DFT results

| formula | symmetry | system | theory | remark | result | experiment |
|---|---|---|---|---|---|---|
| InTlCaBr4 | Cm, no. 8 | - | LDA | - | atomic volume 31.1 Å^3/atom | - |
| SnIn2Rh2 | P-3m1, no. 164 | +1.5% biaxial strain in the (0001) plane | PBEsol | - | lowest ω_opt(Γ) (< 0 if imaginary) 100.6 cm⁻¹ | - |
| K2NiF4-type calcium orthosilicate | - | +1% biaxial strain in the (100) plane | PBEsol | - | atomic volume 10.7 Å^3/atom | unstrained Ca2SiO4 (P21/c): volume = 12.32 Å³/atom (diffraction) |
| Y2H2Te3Se | Pm, no. 6 | - | HSE06+D3 | - | highest Γ-point phonon frequency of the simulation cell 2128 cm⁻¹; mixing enthalpy with respect to P21/m YHSe2 and P21/m YHTe2 13.91 meV per atom | - |
| Cs5F4Cl | C2/m | - | HSE06 | - | heat of formation -2.55 eV per atom | - |
| L12 PdCu3 | Pm-3m | - | EAM (force field) | - | atomic volume 12.7 Å^3/atom | volume = 12.56 Å³/atom (diffraction) |
| Sc3IrGaAl2Ge2 | Amm2 | - | PBEsol | - | DOS near E_F (about ±0.2 eV) 0.283 states/eV per atom; Hill shear modulus 77.84 GPa; polycrystalline Young's modulus (Hill) 190.6 GPa; Poisson's ratio ν_H in the Hill approximation 0.224; speed of sound (longitudinal, polycrystalline) 5.830 km/s; polycrystalline transverse sound velocity 3.476 km/s | - |
| Al2Ga2N3As | P3m1, no. 156 | at 5 GPa | PBEsol | - | atomic volume 12.7 Å^3/atom | - |
| PbZn3O4 | P-4m2 | - | BLYP | - | directional harmonic mean hole mass ⟨1/m_h*⟩⁻¹ 2.177 m0 | - |
| SrHfO3 | Cmcm | +3% biaxial strain in the (001) plane, other dimensions held | r2SCAN | without LO-TO splitting | highest Γ-point phonon frequency 715 cm⁻¹ | - |
| Sb4Se3 | R-3m, no. 166 | at 2 GPa | rVV10 | - | calculated energy band gap 0.00 eV | - |
| SnCs2Cl4Br2 | I4/mmm, no. 139 | - | HSE06 | - | lowest ω_opt(Γ) (< 0 if imaginary) 28.00 cm⁻¹ | - |
| Pt2FeSb | I4/mmm, no. 139 | - | r2SCAN | - | net spin moment 0.76 μB per atom | - |
| RhYTe | F-43m, no. 216 | -2.4% biaxial strain in the (111) plane | TM | - | atomic volume 21.9 Å^3/atom | - |
| ordered Al0.6Ga0.4As | Imm2, no. 44 | - | PET-OMAD-S (machine-learned potential) | - | heat of formation -0.38 eV per atom | - |
| wolframite-type nickel(II) molybdate | P2/c, no. 13 | +1.2% uniaxial strain along [100] | r2SCAN+rVV10 | not the ground state | maximum local spin moment 1.673 μB | unstrained NiMoO4 (C2/m): ordered moment = 1.62 μB (for Ni, 1.5 K, neutron powder diffraction) |
| Y2SiMoO8 | I-4 | - | HSE06 | - | calculated minimum vertical band gap 3.876 eV | - |
| Au3TeSe3Br | R3m, no. 160 | - | r2SCAN | - | calculated energy band gap 0.79 eV | - |
| ZnHg2Se3 | P3m1, no. 156 | at 8 GPa | PBEsol | - | calculated energy band gap 0.00 eV | - |
| Ba4GeP | P4/mmm, no. 123 | - | r2SCAN | - | atomic volume 40.4 Å^3/atom | - |
| InZnAu | F-43m, no. 216 | - | HSE06 | - | calculated energy band gap 0.00 eV | - |
| Cd2GeSn3Se6 | C2/m, no. 12 | - | LDA | - | DOS near E_F (about ±0.4 eV) 0.183 states/eV per atom | - |
| Sr3Ag2Cu2P4 | P-3m1 | - | HSE06 | - | atomic volume 21.7 Å^3/atom | - |
| GaInSe3 | Cc, no. 9 | - | PBEsol | - | heat of formation -0.52 eV per atom | - |
| AlBN2 | P3m1 | at 10 GPa | TPSS | - | atomic volume 8.0 Å^3/atom | - |
| SnPb2Cl6 | R-3m, no. 166 | - | LDA | without LO-TO splitting | highest Γ-point phonon frequency 207 cm⁻¹ | - |
| LaBrClI | Pm, no. 6 | - | HSE06 | - | min. La–1NN distance 2.944 Å; longest La–X distance (X = first-shell neighbor) 3.539 Å | - |
| AgScY | I4mm, no. 107 | - | HSE06 | - | DOS near E_F (about ±0.2 eV) 0.817 states/eV per atom; average electron speed at the Fermi level 3.049 10⁵ m/s | - |
| Mg2CdZnTe4 | P-4m2 | - | r2SCAN | - | lattice parameter along the a axis 4.521 Å; length of lattice vector c 12.85 Å; ρ_calc 4.660 g/cm3; average nearest-neighbor distance ⟨d_NN⟩ 2.754 Å; min. Mg–1NN distance 2.785 Å; longest Mg–X distance (X = first-shell neighbor) 2.792 Å | - |
| YFI2 | P6_3/mmc, no. 194 | +1.5% biaxial strain in the (11-20) plane | rVV10 | - | atomic volume 29.0 Å^3/atom | - |
| SnTi2 | P6_3/mmc, no. 194 | +1.5% biaxial strain in the (0001) plane | HSE12 | - | lowest ω_opt(Γ) (< 0 if imaginary) -95.83 cm⁻¹ | - |
| SrCuGe3 | I4mm | - | vdW-DF-C09 | - | DOS near E_F (about ±0.2 eV) 0.249 states/eV per atom | - |